Simulation summary

## In<sub>2</sub>GaAl<sub>3</sub>P<sub>6</sub> (#8)
DFT (PBE) results
bulk elastic modulus: 73 GPa

## ScInSi<sub>2</sub>O<sub>7</sub> (#5)
SevenNet-0 (machine-learned potential) results
bulk elastic modulus: 150 GPa

## Li<sub>2</sub>CdCl<sub>4</sub> (#227)
DFT (PBE) results
bulk elastic modulus: 30 GPa

## Zr<sub>5</sub>ScGaTe<sub>2</sub> (#38)
PET-OMat-S (machine-learned potential) results
bulk elastic modulus: 101 GPa

## BiSbSe2Te (C2/m)
SevenNet-0+D3(BJ) (machine-learned potential) results
bulk elastic modulus: 44 GPa
experiment: BiSbSe2Te (alloy, R-3m): bulk modulus = 46.5 GPa (high-pressure X-ray diffraction)

## In<sub>2</sub>Al<sub>4</sub>AsP<sub>5</sub> (#156)
PET-OMat-S (machine-learned potential) results
bulk elastic modulus: 71 GPa

## SnSi<sub>5</sub>C<sub>6</sub> (#156)
PET-MAD-S 1.6 (machine-learned potential) results
bulk elastic modulus: 195 GPa

## ordered In<sub>0.5</sub>Ga<sub>0.5</sub>P<sub>3</sub>O<sub>9</sub> (#1)
MACE-MPA-0+D3(BJ) (machine-learned potential) results
bulk elastic modulus: 55 GPa

## ordered InAl<sub>0.5</sub>Ga<sub>0.5</sub>O<sub>3</sub> (#146)
DFT (PBE) results
bulk elastic modulus: 178 GPa

## Al<sub>3</sub>Co (#221)
EAM (force field) results
bulk elastic modulus: 79 GPa

## Sn2Si3C5 (P3m1)
SevenNet-0 (machine-learned potential) results
bulk elastic modulus: 182 GPa

## cubic barium metatitanate
rigid-ion Morse (force field) results
bulk elastic modulus: 163 GPa
experiment: bulk modulus = 200 GPa (cubic perovskite)

## Ir<sub>3</sub>Te<sub>5</sub>Se (#8)
PET-MAD-S 1.6 (machine-learned potential) results
bulk elastic modulus: 89 GPa

## zinc-blende cadmium(II) telluride
DFT (PBE) results
bulk elastic modulus: 36 GPa
experiment: bulk modulus = 42.5 GPa (zincblende, ultrasonic)

## Ba<sub>3</sub>Zr<sub>2</sub>TiO<sub>9</sub> (#164)
DFT (PBE) results
bulk elastic modulus: 153 GPa

## HfMoO<sub>5</sub> (#26)
MACE-MPA-0 (machine-learned potential) results
bulk elastic modulus: 26 GPa